First-principles data

With optB88-vdW, we obtain for Na2Ga2GeS6 (Fdd2) a theoretical smallest direct band-gap energy Eg,dir of 2.47 eV. When it is measured, the band gap is 3.1 eV.
Calculations on alpha-selenium dioxide with MS2 yield a theoretical smallest direct band-gap energy Eg,dir of 4.19 eV.
With r²SCANh, we obtain for Li2In2SiS6 (Cc) a theoretical smallest direct band-gap energy Eg,dir of 3.31 eV. Experimentally, Li2In2SiS6 (Cc) has a band gap of 3.61 eV.
Calculations on senarmontite (antimony trioxide) with BLYP yield a theoretical smallest direct band-gap energy Eg,dir of 3.62 eV. Measurements on Sb2O3 (orthorhombic, Pccn) find an optical gap of 3.3 eV.
With HSE06, we obtain for Tl6SI4 (P4/mnc) (on the r2SCAN+rVV10 structure) a theoretical smallest direct band-gap energy Eg,dir of 2.01 eV. When it is measured, the band gap is 2.04 eV (direct).
With AM05, we obtain for KH (Fm-3m) a theoretical smallest direct band-gap energy Eg,dir of 3.37 eV.
With rVV10, we obtain for post-perovskite CaPtO3 a theoretical smallest direct band-gap energy Eg,dir of 1.27 eV.
With r²SCAN+D4, we obtain for iron oxychloride (Pmmn) a theoretical smallest direct band-gap energy Eg,dir of 1.38 eV.
With CAM-B3LYP, we obtain for Y2Mo4O15 (P2_1/c) (structure relaxed at the r²SCAN level) a theoretical smallest direct band-gap energy Eg,dir of 8.03 eV.
Calculations on CsLaP4O12 (P2_1) (structure relaxed at the r²SCAN level) with r²SCANh yield a theoretical smallest direct band-gap energy Eg,dir of 6.97 eV.
With DD-RSH-CAM with spin-orbit coupling, we obtain for laurite (ruthenium disulfide) (structure relaxed at the r²SCAN level) a theoretical smallest direct band-gap energy Eg,dir of 1.91 eV. Experimentally, RuS2 (Pa-3) has a smallest direct gap of 1.85 eV.
Calculations on Zn3P2S8 (P-4n2) (on the r2SCAN structure) with G0W0 from PBE yield a theoretical smallest direct band-gap energy Eg,dir of 3.90 eV. In experiments on it, the band gap is 3.12 eV (optical).
With r²SCANh, we obtain for Cs2Cd3Te4 (Ibam) a theoretical smallest direct band-gap energy Eg,dir of 2.66 eV. Experiment gives it a band gap of 2.45 eV (single crystal, direct, undoped).
Calculations on tenorite (cupric oxide) with r²SCAN0 yield a theoretical smallest direct band-gap energy Eg,dir of 4.54 eV.
Calculations on CdSc2S4 thiospinel (structure relaxed at the r²SCAN level) with G0W0 from r²SCAN yield a theoretical smallest direct band-gap energy Eg,dir of 2.46 eV. In the lab, it shows a band gap of 2.3 eV (spinel).
Calculations on β-NaFeO2-type lithium gallium selenide (structure relaxed at the r²SCAN level) with r²SCANh yield a theoretical smallest direct band-gap energy Eg,dir of 3.29 eV. Experimentally, it has a band gap of 3.3 eV (powder, diffuse reflectance).